Simulation summary

C15 V2Ta in No. 227 by revPBE -> volume 15.4 Å3/atom; vs experimental value: volume 15.29 Å³/atom (diffraction)
Sr3PBi in P-6m2 by PET-OMat-S (machine-learned potential) -> modulus of rigidity (Hill average) 5.58 GPa, E_VRH 15.56 GPa, elastic modulus C11 33.15 GPa, elastic modulus C12 30.49 GPa, elastic modulus C13 9.93 GPa, elastic modulus C33 53.60 GPa
Sn5Si9 in No. 160 by MACE-MPA-0 (machine-learned potential) -> volume 25.4 Å3/atom
Bi2Sb2SeTe5, sheet by PBEsol (remark: doubtful) -> harmonic mean of the directional hole effective masses 1.128 m0
ZnI2O6 in No. 4, (001) biaxial strain, ε = -0.75% by AM05 (remark: doubtful: it relaxed to a cell whose proportions differ from the given one's by over 8%) -> volume 13.7 Å3/atom
Rb2Cs2NI in No. 6 by WC -> calculated band gap 0.00 eV
CrAgGe2O6 in No. 15 by PBE+U -> total magnetic moment per atom 0.30 μB per atom
ordered W0.5Mo0.5 in No. 65, (010) biaxial strain, ε = +1.5% by CHGNet 0.3.0 (machine-learned potential) -> strain energy Es 6.686 meV per atom, ⟨σ∥⟩ (tension positive) 4.335 GPa
InBN2 in No. 155, under an applied pressure of 12 GPa by rev-vdW-DF2 -> density of electronic states g(E) within roughly 0.4 eV on either side of the Fermi level 0.115 states/eV per atom
rutile hafnium dioxide, (001) biaxial strain, ε = +3% by LDA -> volume 12.7 Å3/atom; vs experimental value: unstrained HfO2 (P21/c): volume 11.53 Å³/atom (diffraction)
ordered ZnS0.75Se0.25 in No. 6 by PBEsol+D3(BJ) -> calculated minimum direct band gap 2.076 eV
Ge3Si in P-4m2 by PBE -> volume 23.0 Å3/atom
ZnPbTe2 in No. 156 by SevenNet-l3i5 (machine-learned potential) -> E_form -0.34 eV atom⁻¹
hcp metallic rhodium, under an applied pressure of 4.5 GPa by SCAN -> density of electronic states g(E) within roughly 0.2 eV on either side of the Fermi level 1.554 states/eV per atom, ⟨vF⟩ 4.062 10⁵ m/s
Hf2BiKO6 in No. 123 by mBJ -> calculated minimum direct band gap 3.856 eV
NiPd2PtGe4 in No. 6, under uniaxial strain of -0.5% in the [100] direction by PBE -> calculated band gap 0.00 eV
rock-salt zirconium mononitride in No. 225 by TPSS -> density of electronic states g(E) within roughly 0.2 eV on either side of the Fermi level 0.332 states/eV per atom, ⟨vF⟩ 10.24 10⁵ m/s, modulus of rigidity (Hill average) 150.7 GPa, E_VRH 378.5 GPa, elastic modulus C11 558.0 GPa, elastic modulus C12 108.8 GPa; vs experimental value: shear modulus 153 GPa (rock salt, average shear modulus), Young's modulus 510 GPa (fcc), C11 471 GPa (rock salt), C12 88 GPa (rock salt)
PbCdLi2 in No. 216 by LAK -> volume 22.4 Å3/atom; vs experimental value: volume 19.97 Å³/atom (diffraction)
AsSbSeTe2, ultrathin sheet, same cell size and shape as ScSbSeTe2 by HSEsol (remark: doubtful: the step to a band edge, which was taken from another method's bands, may not hold here) -> electron affinity χ 5.11 eV
ordered Ta1.5Nb0.5C in No. 8 by WC -> density of electronic states g(E) within roughly 0.4 eV on either side of the Fermi level 0.332 states/eV per atom
ordered AlAs0.5Sb0.5 in No. 160, (11-20)-plane biaxial strain: +2%, cell clamped out of plane by PBE -> minimum optical phonon frequency ω_min at the Γ point (imaginary modes negative) 62.73 cm⁻¹
CoPtNi in P3m1 by WC -> total magnetic moment per atom 0.89 μB per atom
ordered InAs0.5Sb0.5 in No. 166 by PBE -> volume 26.4 Å3/atom
orthorhombic ZnSiN2 in Pna21 by r²SCAN -> maximum first-shell bond length around zinc 2.054 Å
AsAl2BN4 in No. 6 by WC -> calculated band gap 1.31 eV
Na6S5O in No. 143 by PBEsol -> minimum optical phonon frequency ω_min at the Γ point (imaginary modes negative) 53.36 cm⁻¹
magnesium metatitanate in No. 15 by PBE (remark: doubtful) -> electron band mass 4.63 m0
Sb2FeGaO6 in No. 146, (0001) biaxial strain, ε = -1% by PET-OMat-S (machine-learned potential) -> strain energy Es 1.972 meV per atom, ⟨σ∥⟩ (tension positive) -2.425 GPa
Sn2La in No. 64 by PBEsol -> E_form -0.58 eV atom⁻¹
MnRuSr3O7 in No. 107 by PBE+U -> E_form -2.51 eV atom⁻¹
Sn8S3Se3Te2 in Pm by LDA (remark: doubtful: it includes the strain energy of another functional's geometry) -> E_form -0.39 eV atom⁻¹
MoTiP in No. 31, (001) biaxial strain, ε = -1.2% by optB86b-vdW -> calculated band gap 0.00 eV